Simulation summary

According to r2SCAN meta-GGA, Ta3Sc6C8Br (space group P-31m) has a density of 7.19 g/cm³, an energy above competing phases of 146 meV/atom, a cohesive energy of 6.89 eV/atom and a states at Fermi level of 0.12 per eV per atom.

According to HSE06 hybrid DFT, lithium rhenate(VII) (space group Cmcm) has a formation energy of -1.8 eV per atom. Measurements on LiReO4 (phase not stated) find a formation enthalpy of -253.4 kcal/mol (298 K).

According to rev-vdW-DF2, ZrTaS4 (space group Pmc21) has a formation energy of -1.3 eV per atom.

According to r²SCAN+rVV10, BeBa2Sb2 (space group Ibam) has a density of 5.18 g/cm³, an energy above competing phases of 20 meV/atom and a cohesive energy of 3.73 eV/atom.

At the rev-vdW-DF2 level, Te2Se (space group P63mc) shows a calculated band gap of 0.3 eV.

At the r2SCAN meta-GGA level, Co3Ti2Si (space group P63/mmc) shows a shear modulus of 99 GPa and a Young's modulus of 257 GPa.

At the HSE06 hybrid DFT level, Rb3SiH3S2 (space group I4cm) shows a volume of 26 Å³ per atom.

At the r2SCAN meta-GGA level, IrYO4 (space group P21/c) shows a magnetic moment of 0.0 μB per atom.

At the HSE06, with the vacuum from r²SCAN+rVV10 level, a (100)-oriented Nb2MgAg2O4F6 surface (space group P21/c) shows an ionisation energy by HSE06 of 9.24 eV and an electron affinity by HSE06 at the most stable face of 5.81 eV.

At the r²SCAN+rVV10 level, Sn3MnO8 (space group Pmmm) shows a mass that the first step gives off as O2 of 1.8 %.

At the r2SCAN meta-GGA level, Ta8N13 (space group C2/m) shows a volume of 13 Å³ per atom.

According to r2SCAN meta-GGA, V4Al6Ca5O24 (space group I4122) has a formation energy of -3.1 eV per atom.

According to r²SCAN+rVV10, without spin-orbit coupling, at 300 K, boron nitride (space group R3m) has a density-of-states mass of the electrons of 1.23 mₑ and a density-of-states mass of the holes of 1.52 mₑ.

At the HSE06 hybrid DFT level, strontium tetraborate (space group P21212) shows a calculated band gap of 9.2 eV. Experiment gives SrB4O7 (orthorhombic Pmn21) an optical gap of 10.33 eV (optical absorption edge).

According to r²SCANh, GdSr7Ba15KAs16 (space group P1) has a largest atomic moment of 7.07 μB and a magnetisation of 0.05 T.

According to r2SCAN meta-GGA, a (211)-oriented pyrochlore neodymium zirconium oxide surface has an adsorption energy of NH3 by the try's functional of -1.48 eV.